## tetragonal Fe₁₃Co₃ in P4/mmm, +3% (001) biaxial strain
r2SCAN results
calculated band gap E_g: 0.0 eV

## monoclinic InGaAlN₃ in Cm, under uniaxial strain of +3% in the [100] direction, other dimensions fixed
PBE results
strain energy: 9.160 meV/atom
uniaxial stress σ (positive in tension): 7.733 GPa

## orthorhombic TaTi₃Si₄ in Pmmm, -1.2% (100) biaxial strain
PBEsol results
calculated band gap E_g: 0.0 eV

## Fe4Co3Pd in Cmmm
PBE results
net magnetization: 2.1 μ_B/atom

## chalcopyrite MgSnP₂
MACE-MPA-0 (machine-learned potential) results
frequency of the lowest Γ-point optical mode (negative values denote imaginary frequencies): 82.70 cm⁻¹

## InTe in Pnnm
WC results
V/N: 29 Å^3/atom
measured: InTe (Fm-3m): volume 29.22 Å³/atom (diffraction)

## hexagonal NbRu in P6₃/mmc
LDA results
average DOS within approximately ±0.2 eV of the Fermi level: 0.756 states/eV per atom
mean magnitude of the group velocity on the Fermi surface: 5.070 10⁵ m/s

## rhombohedral ScTiBiAlO₆ in R3, +1.6% (0001) biaxial strain
CHGNet 0.3.0 (machine-learned potential) results
V/N: 12 Å^3/atom